Li₂SbPO₆ (R3̄, no. 148) by hybrid DFT (HSE06) -> calculated band gap 3.91 eV
Na₃SbAs₂Cl₂ (Fmm2, no. 42) by DFT (r2SCAN) -> calculated band gap 0.00 eV
wurtzite gallium phosphide by hybrid DFT (HSE06) -> calculated band gap 2.22 eV; vs expt.: GaP (wurtzite, P63mc): band gap 2.13 eV (nanostructure, 4 K)
InGaAlP₃ (P3m1, no. 156), 33% unlike-species pairs, P3m1 ordering by PBE0@PBE -> calculated band gap 2.46 eV
In₂TeS (Fmmm, no. 69), ε_[001] = +1.6%, uniaxial by PBE0 -> calculated band gap 0.99 eV
wurtzite GaAs (P63mc), +2% biaxial strain in the (10-10) plane by HSE06@PBE -> calculated band gap 0.83 eV; vs expt.: unstrained GaAs (zincblende, F-43m): band gap 1.43 eV
Ca₃Hf₃Cd₂C₂ (P4̄m2, no. 115) by DFT (LDA) -> calculated band gap 0.00 eV
GeSi₄C₅ (R3m, no. 160) by DFT (PBE) -> calculated band gap 1.22 eV
KAgTe (P4/nmm, no. 129), ε_[100] = +0.5%, uniaxial by DFT (PBE) -> calculated band gap 0.83 eV
InAlPAs (R3m), -1.5% biaxial strain in the (0001) plane by GW (G₀W₀@PBE) -> calculated band gap 1.30 eV
cubic perovskite cesium cadmium fluoride, (001) in-plane biaxial strain of -1% by HSE06@PBE -> calculated band gap 5.24 eV
lanthanum aluminate (Imma, no. 74), under 4 GPa pressure by PBE+D3 -> calculated band gap 3.71 eV; vs expt.: LaAlO3 (amorphous) at ambient pressure: band gap 5.6 eV